Computed values

When C15 ScAl2 (space group Fd-3m, cubic) is calculated with DFT-PBE, the average volume per atom is 18.2 A^3/atom.
We ran DFT-PBEsol on Hf3NiSi4 (space group Pm, monoclinic) and found that its average volume per atom is 15.8 A^3/atom.
When SiO2 (space group Cmcm) (-0.5% biaxial strain in the (100) plane) is calculated with non-SCC DFTB (tight binding), the average volume per atom is 17.9 A^3/atom. As measured, unstrained SiO2 (P3221) has a volume of 13.03 Å³/atom (diffraction).
When Hf2ZrSiO8 (space group I-4m2, tetragonal) is calculated with DFT (r2SCAN), the average volume per atom is 12.0 A^3/atom.